{"compound": "CaIn₂SnO₆", "space_group": "R3", "system": "at 6 GPa", "method": "hybrid DFT (HSE06)", "lattice parameter along the a axis [Å]": 5.468, "c lattice constant [Å]": 14.49, "volumetric mass density [g/cm³]": 6.429, "mean NN distance [Å]": 2.085, "shortest Ca–X distance (X in the first shell) [Å]": 2.226, "longest Ca–X distance (X = first-shell neighbor) [Å]": 2.408}
{"compound": "delafossite ScCuO₂", "space_group": "R3̄m", "system": "-1.2% uniaxial strain along [0001]", "method": "DFT (r2SCAN)", "lattice parameter along the a axis [Å]": 3.238, "c lattice constant [Å]": 16.89, "volumetric mass density [g/cm³]": 4.563, "mean NN distance [Å]": 1.891, "shortest Sc–X distance (X in the first shell) [Å]": 2.120, "longest Sc–X distance (X = first-shell neighbor) [Å]": 2.120, "lab value": "unstrained ScCuO2 (3-layer polytype, R-3m): a = 3.22, c = 17.1 Å (powder)"}